r²SCAN+rVV10 run on UDySe4 in C2/m, monoclinic finished: volume per atom = 29.8 Å³ per atom
r2SCAN run on Rh5CoTa2 in Pbam, orthorhombic finished: volume per atom = 14.2 Å³ per atom
r²SCAN+rVV10 run on Bi2MgYbK2 in P-4m2, tetragonal finished: volume per atom = 35.9 Å³ per atom
r²SCAN+rVV10 run on Bi2NiSr in P4/nmm, tetragonal finished: volume per atom = 27.1 Å³ per atom
r²SCAN+U run on Ni5HfO10B2 in Pnma, orthorhombic finished: volume per atom = 9.8 Å³ per atom; vs measured: volume = 9.78 Å³/atom (diffraction)
r²SCAN+rVV10 run on C18H20MnN4O6S2 in P-1, triclinic finished: volume per atom = 9.9 Å³ per atom
r2SCAN run on Tl-2212 (Cu2CaBa2Tl2O8) finished: volume per atom = 15.3 Å³ per atom; vs measured: volume = 14.52 Å³/atom (diffraction)
r2SCAN run on SnAuMg4 in Pnma, orthorhombic finished: volume per atom = 21.2 Å³ per atom
r2SCAN run on Co2NbB2 in Cmc21, orthorhombic finished: volume per atom = 9.6 Å³ per atom
r²SCAN+rVV10 run on ScSb in P63/mmc, hexagonal finished: volume per atom = 25.7 Å³ per atom; vs measured: ScSb (Fm-3m): volume = 24.87 Å³/atom (diffraction)
r2SCAN run on Sn2AlSr in P21/m, monoclinic finished: volume per atom = 29.1 Å³ per atom
r²SCAN+U run on MgTi2Si4O12 in P1 finished: volume per atom = 11.3 Å³ per atom
r2SCAN run on ZnAuPd2 in I4/mmm, tetragonal finished: volume per atom = 15.2 Å³ per atom
r2SCAN run on Nb6Mo5Cu in Immm finished: volume per atom = 16.5 Å³ per atom
r2SCAN run on Ba2Pt3ZnGa4 in P-4m2 finished: volume per atom = 21.2 Å³ per atom
r2SCAN run on Sn4Ag3CaBa2 in P-4m2, tetragonal finished: volume per atom = 28.9 Å³ per atom
r2SCAN run on AuTi2B2 in Cmmm, orthorhombic finished: volume per atom = 11.8 Å³ per atom
r2SCAN run on Ni3Ti in P63/mmc, hexagonal finished: volume per atom = 11.4 Å³ per atom
r2SCAN run on PuScCa2N4 in P2/m, monoclinic finished: volume per atom = 13.8 Å³ per atom
r²SCAN+rVV10 run on La2YSb2 in P4/mbm finished: volume per atom = 31.5 Å³ per atom
r2SCAN run on NpIr2P2 in P4/nmm finished: volume per atom = 16.3 Å³ per atom
r2SCAN run on SnRhAuSe3 in Cmcm, orthorhombic finished: volume per atom = 23.0 Å³ per atom
r²SCAN+rVV10 run on WTe3 in P21/c, monoclinic finished: volume per atom = 27.8 Å³ per atom
r2SCAN run on Mo2Nb2Zr in Cmcm, orthorhombic finished: volume per atom = 17.8 Å³ per atom